Computed values

GGA-PBEsol run on YZrO2 (yttrium zirconium oxide) in #123 finished: cell volume per atom = 12.5 Å^3/atom
r²SCAN+rVV10 run on Ba2FHI2 in #115 finished: cell volume per atom = 28.4 Å^3/atom
GGA-PBEsol run on Cs2BaCaZnSe4 in Cm, +2% biaxial strain in the (010) plane finished: cell volume per atom = 36.0 Å^3/atom
LDA run on TeS2 in R-3m finished: cell volume per atom = 23.5 Å^3/atom
GGA-PBEsol run on M'-YTaO4 in P2/c, -1% biaxial strain in the (100) plane finished: cell volume per atom = 11.9 Å^3/atom [lab value: unstrained YTaO4 (P2/c): volume = 12.22 Å³/atom (diffraction)]
TM run on beta-BeO finished: cell volume per atom = 7.2 Å^3/atom [lab value: volume = 6.97 Å³/atom (diffraction)]
HSE run on intermetallic LaZr3 in #187 finished: cell volume per atom = 26.1 Å^3/atom
GGA-PBEsol run on CaPd2Pb in Immm finished: cell volume per atom = 19.4 Å^3/atom
GGA-PBEsol run on ordered InAs0.6Sb0.4 in #119 finished: cell volume per atom = 30.7 Å^3/atom
HSE run on CdGa2Se2Te2 in #5 finished: cell volume per atom = 29.6 Å^3/atom
r²SCAN+rVV10+SOC run on 2H-Se2W finished: cell volume per atom = 20.7 Å^3/atom [lab value: volume = 20.26 Å³/atom (diffraction)]
GFN1-xTB (tight binding) run on ordered MoS1.25Se0.75 in #8 (remark: doubtful: it relaxed to a cell whose proportions differ from the given one's by over 8%) finished: cell volume per atom = 18.7 Å^3/atom
LDA run on intermetallic CaMgZnAl in #216 finished: cell volume per atom = 19.7 Å^3/atom
WC run on intermetallic Pd3Ag in #139 finished: cell volume per atom = 15.1 Å^3/atom
PET-MAD-S 1.6 (machine-learned potential) run on SrNiCl6 in R-3m finished: cell volume per atom = 24.2 Å^3/atom
r²SCAN run on α-CdP2, -1% strain applied along the [010] axis finished: cell volume per atom = 23.3 Å^3/atom [lab value: unstrained CdP2 (Pna21): volume = 23.07 Å³/atom (diffraction)]
r²SCAN+rVV10 run on intermetallic Sc2NiGa in #123 finished: cell volume per atom = 17.0 Å^3/atom
PET-OMat-S (machine-learned potential) run on Ca8N4Se in F-43m finished: cell volume per atom = 23.3 Å^3/atom
MACE-MPA-0 (machine-learned potential) run on HfTaNbC2 (hafnium tantalum niobium carbide) in #44 finished: cell volume per atom = 13.8 Å^3/atom
GGA-PBEsol run on TaAl in I41/amd finished: cell volume per atom = 16.5 Å^3/atom
r²SCAN+D3(BJ) run on ordered Mg0.25Cd0.25Zn0.5S in #82 finished: cell volume per atom = 21.3 Å^3/atom
HSEsol run on intermetallic Pt7Ni2 in #162, at 7.5 GPa finished: cell volume per atom = 13.9 Å^3/atom
GGA-PBEsol run on ordered Sn0.5Ge0.5 in #166, (0001) biaxial strain, ε = +1% finished: cell volume per atom = 29.2 Å^3/atom
LDA run on SSnTe in #156 finished: cell volume per atom = 25.0 Å^3/atom
LDA run on ordered Sn0.75Ge0.25S0.5Se1.5 in #156, (0001) biaxial strain, ε = +1.6% finished: cell volume per atom = 23.0 Å^3/atom
HSE run on GeSi5 in #156 finished: cell volume per atom = 20.5 Å^3/atom
mBEEF run on Ba2O6SeZn in #225 finished: cell volume per atom = 12.9 Å^3/atom
GGA-PBEsol run on chalcopyrite ZnGeAs2 in I-42d, -2% uniaxial strain along [100] finished: cell volume per atom = 22.2 Å^3/atom [lab value: unstrained ZnGeAs2 (I-42d): volume = 22.40 Å³/atom (diffraction)]
HSE run on MgSc3Ru2 in P4/mmm finished: cell volume per atom = 18.9 Å^3/atom
GGA-PBEsol run on Rb2TeBr3Cl3 in Cm finished: cell volume per atom = 32.3 Å^3/atom
MACE-MPA-0 (machine-learned potential) run on MgScTiCSn in Pmmm finished: cell volume per atom = 16.9 Å^3/atom
r²SCAN run on ordered Ga0.25Al0.75As0.25Sb0.75 in #38 finished: cell volume per atom = 27.7 Å^3/atom